Computed values

rhombohedral GaPtOsMn (space group R3m, No. 160) (uniaxially strained by +4.5% along [0001], zero transverse strain) was studied in PBE, where its mean nearest-neighbour (NN) spacing equals 2.656 Å, its shortest bond length from Os to its first coordination sphere equals 2.651 Å and its distance from Os to its farthest first-shell neighbor equals 2.805 Å.
A 2D sheet of CdSnSe2 was studied in PBE, where its me* equals 0.32 m_e.
A 2D sheet of As was studied in PBEsol, where its VBM depth below vacuum equals 4.0 eV.
Within WC, trigonal InScN2 (space group P3m1, No. 156) ((0001)-plane biaxial strain: +1.5%, cell clamped out of plane) is found to have a calculated direct gap Eg,dir of 1.321 eV.
Within MACE-MPA-0 (machine-learned potential), W2C (space group Pbcn) (-0.8% biaxial strain in the (001) plane) is found to have an E(ε) − E(0) of 2.713 meV atom⁻¹ and a mean in-plane normal stress in the tension-positive convention of -4.315 GPa.
hexagonal ReSeTe (space group P-6m2, No. 187) was studied in LDA, where its DOS within ~0.2 eV of EF equals 0.974 states/eV per atom and its largest on-site spin moment equals 0.000 μB.
Within PBE, ZrNbN2 (space group P4/mmm) (-0.75% uniaxial strain along [100]) is found to have a DOS within ~0.2 eV of EF of 0.461 states/eV per atom, an E(ε) − E(0) of 0.669 meV atom⁻¹ and a stress along the uniaxial loading direction (positive for tension) of -2.502 GPa.
rhombohedral Ti2Hf2C3N (space group R3m, No. 160) (uniaxially strained by +1.6% along [1-100]) was studied in PBE, where its DOS within ~0.2 eV of EF equals 0.189 states/eV per atom, its E(ε) − E(0) equals 3.802 meV atom⁻¹ and its stress along the uniaxial loading direction (positive for tension) equals 6.796 GPa.
Within HSE06@PBE, monoclinic In2AgNaS4 (space group C2/m, No. 12) (pressurized to 1 GPa) is found to have a calculated direct gap Eg,dir of 2.070 eV.
Measurements on HfO2 (P21/c) find a highest zone-centre phonon of 773 cm⁻¹ (Raman scattering). Within LDA, trigonal HfO2 (space group P3_121, No. 152) (remark: doubtful; without LO-TO splitting) is found to have an ω_max(Γ) of 971 cm^-1.
Within HSE06@PBE, monoclinic SnGeSi2O8 (space group C2, No. 5) is found to have a calculated band-gap energy of 5.3 eV.
tetragonal ZrFe2BaO6 (space group P4/mmm, No. 123) was studied in rigid-ion Morse (force field) (remark: without LO-TO splitting), where its ω_max(Γ) equals 881 cm^-1.
Within PBE, rhombohedral In3AlO6 (space group R3, No. 146) (under biaxial strain of -1.6% in the (11-20) plane) is found to have a length of lattice vector c of 14.03 Å, a mass per unit volume of 6.611 g/cm³, a mean nearest-neighbour (NN) spacing of 2.001 Å, a shortest bond length from O to its first coordination sphere of 1.910 Å, a distance from O to its farthest first-shell neighbor of 2.313 Å and a strain perpendicular to the (11-20) plane of 1.307 %.
Within optB88-vdW, monoclinic PtSnS4 (space group C2/m, No. 12) (under biaxial strain of +3% in the (001) plane) is found to have a calculated band-gap energy of 0.6 eV.
Within SevenNet-0 (machine-learned potential), monoclinic Sc4O3Te3 (space group P2/m, No. 10) (remark: doubtful: it relaxed to a cell whose proportions differ from the given one's by over 8%; without LO-TO splitting) is found to have an ω_max(Γ) of 400 cm^-1.
rhombohedral Sn2Au3Co3 (space group R3m, No. 160) (pressurized to 6 GPa) was studied in LDA, where its DOS within ~0.2 eV of EF equals 1.012 states/eV per atom, its spin polarisation in the vicinity of the Fermi level equals -48.01 % and its largest on-site spin moment equals 1.333 μB.
rhombohedral Al10MoNb (space group R-3, No. 148) (uniaxially strained by -3% along [0001], zero transverse strain) was studied in PBE, where its calculated band-gap energy equals 0.0 eV.
As measured, MnCO3 (R-3c) has a volume of 10.28 Å³/atom (diffraction). rhodochrosite (MnCO3) was studied in PBE+U, where its cell volume per atom equals 11 A^3/atom.
Within PET-OMat-S (machine-learned potential), rhombohedral NiPdPtFe (space group R3m, No. 160) (under biaxial strain of -2% in the (10-10) plane) is found to have an E(ε) − E(0) of 10.49 meV atom⁻¹ and a mean in-plane normal stress in the tension-positive convention of -6.306 GPa.
tetragonal Ti2SrPbO6 (space group P4mm, No. 99) (uniaxially strained by +3% along [110]) was studied in PBE, where its unit-cell parameter a equals 3.979 Å, its length of lattice vector c equals 7.992 Å, its mass per unit volume equals 6.389 g/cm³, its mean nearest-neighbour (NN) spacing equals 2.065 Å, its shortest bond length from Ti to its first coordination sphere equals 1.819 Å and its distance from Ti to its farthest first-shell neighbor equals 2.000 Å.
A 2D sheet of ZrS2 was studied in PBEsol, where its lowest optical-branch frequency at the BZ center (negative for an imaginary mode) equals 159.7 cm^-1.
orthorhombic In2PAs (space group Ama2, No. 40) was studied in PBEsol+D3 (remark: doubtful: it includes the strain energy of another functional's geometry), where its energy relative to the I-42d ordering equals 2.382 meV atom⁻¹.
Within PBEsol, orthorhombic Zr2SnHfO6Se2 (space group Fmm2, No. 42) is found to have a ΔHf of -2.4 eV/atom.
CuAu-ordered GaInSb2 (under biaxial strain of -1% in the (001) plane) was studied in PBE+D3(BJ), where its E(ε) − E(0) equals 1.380 meV atom⁻¹ and its mean in-plane normal stress in the tension-positive convention equals -0.682 GPa.
cubic RbCdF3 (space group Pm-3m) (+2.25% shear strain between [001] and [110]) was studied in HSE06@PBE, where its calculated direct gap Eg,dir equals 6.904 eV.
rhombohedral In2Co3Te2 (space group R-3m, No. 166) (ferromagnetic configuration) was studied in BLYP, where its magnetization M equals 0.3 μ_B/atom.
A 2D sheet of PbO (in-plane strain: +1.5%, biaxial) was studied in HSE06@PBE, where its VBM depth below vacuum equals 5.7 eV.
Within PBE, monoclinic TiTaSi2 (space group P2_1/m, No. 11) (in the HfTiSi2 lattice) is found to have a mean nearest-neighbour (NN) spacing of 2.541 Å and an average of the 7 shortest interatomic distances from the Ta site of 2.712 Å.
Within optB88-vdW, TiPtS2Se2 (space group C2/m) (remark: doubtful) is found to have a DOS within ~0.2 eV of EF of 0.191 states/eV per atom.
Within LDA, trigonal Al2Mo3Ti3C4 (space group P-3m1, No. 164) is found to have a DOS within ~0.4 eV of EF of 0.388 states/eV per atom.
Within PBEsol, tetragonal MoPO5 (space group P4/n, No. 85) is found to have a harmonic average of the effective mass of holes over crystal directions of 4.879 m_e and a largest on-site spin moment of 0.816 μB.
Within PBE, trigonal MoWN2 (space group P3m1, No. 156) is found to have a DOS within ~0.2 eV of EF of 0.678 states/eV per atom, a mean magnitude of the group velocity on the Fermi surface of 3.508 10⁵ m/s, an intraband plasma frequency ωp (isotropic average) of 5.002 eV, a bare in-plane plasma frequency ωp,ab of 4.440 eV, a Drude ħω_p (c-axis component) of 5.969 eV and a direction-averaged resistivity scaling figure of merit (ρ0λ) of 9.339 10⁻¹⁶ Ω m².